Simulation summary

a Pourbaix diagram (r2SCAN, with tabulated energies of ions and oxides) gives Rb2PdF5 [P4/mmm] (pH: 7) an energy above the Pourbaix hull at pH = 7 and E = 1.23 V of 0.49 eV/atom, a fraction of non-O, non-H atoms dissolved or released as gas at pH 7 and 1.23 V of 88 % and a PBR based on oxygen-containing solid products (pH 7, 1.23 V) of 0.2.

HSE06 hybrid DFT gives RaGe4O9 [P321] a net spin moment of 0.0 μ_B/atom.